DFT results

[DFT (r2SCAN)] Li2O (Fm-3m): r2SCAN high-frequency relative permittivity = 2.74; vs observed: electronic permittivity 2.68 (infrared reflectivity)
[DFT (r2SCAN)] cubic spinel zinc gallate: r2SCAN high-frequency relative permittivity = 3.84; vs observed: electronic permittivity 3.78 (single crystal, infrared ellipsometry)
[DFT (r2SCAN)] Al2BeSiN4 (Pc): r2SCAN high-frequency relative permittivity = 4.23
[DFT (r2SCAN)] Ga2TeSe (R3m): r2SCAN high-frequency relative permittivity = 8.36
[DFT (r2SCAN)] SnHgCs2Te4 (I-42m): r2SCAN high-frequency relative permittivity = 6.84
[DFT (r2SCAN)] niobium oxynitride (NbON) (Pbca): r2SCAN high-frequency relative permittivity = 9.70
[DFT (r2SCAN)] CaPdO2 (C2/m): r2SCAN high-frequency relative permittivity = 5.33
[DFT (r2SCAN)] sodium ditungstate (Na2W2O7) (Cmc21): r2SCAN high-frequency relative permittivity = 4.31
[DFT (r2SCAN)] NiSi3P4 (I-42m): r2SCAN high-frequency relative permittivity = 16.02
[DFT (r2SCAN)] SnAuHgKTe4 (C2): r2SCAN high-frequency relative permittivity = 7.99
[DFT (r2SCAN)] Sb2S5 (P21/c): r2SCAN high-frequency relative permittivity = 8.53